monoclinic NbTaSe₅ (Cm, #8), +3% uniaxial strain along [001], other dimensions held | AM05 | calculated Eg^dir: 0.691 eV
Bi₃SbSe₂Te₄, nanosheet | GLLB-SC | calculated Eg^dir: 1.845 eV
monoclinic ordered Sn₀.₅Ge₀.₅Sb₂Se₄ (Cm, #8), -3% biaxial strain in the (010) plane | r2SCAN (remark: doubtful: the cells may differ in a second way, such as a distortion that only some of them made, so their differences needn't come from the stated change) | calculated Eg^dir: 0.415 eV
BiScO3 (P3m1) | PBE0 | calculated Eg^dir: 2.926 eV
tetragonal LuLi₂Cl₅ (I4/m, #87), -2.25% uniaxial strain along [110] | r2SCAN | calculated Eg^dir: 5.444 eV
AlB3N2P2 (P3m1) | LDA | calculated Eg^dir: 1.155 eV
NiPS3 (C2/m), -0.75% biaxial strain in the (001) plane | r²SCAN0 | calculated Eg^dir: 4.257 eV | max. atomic spin moment ms: 1.632 μ_B; vs observed: NiPS3 (C2/m): optical gap = 1.8 eV (roughly, the onset of absorption above weak d–d peaks, between 10 and 400 K, by spectroscopic ellipsometry, on a single crystal); unstrained NiPS3 (monoclinic layered honeycomb, C2/m): ordered moment = 1.05 μB (for Ni, quoted from earlier experiment)
tetragonal LaNbO₄ (lanthanum orthoniobate) (P-4m2, #115) | GW (G0W0@PBE) | calculated Eg^dir: 3.028 eV; vs observed: LaNbO4 (monoclinic fergusonite, C2/c): band gap = 4.35 eV (powder, UV-vis diffuse reflectance)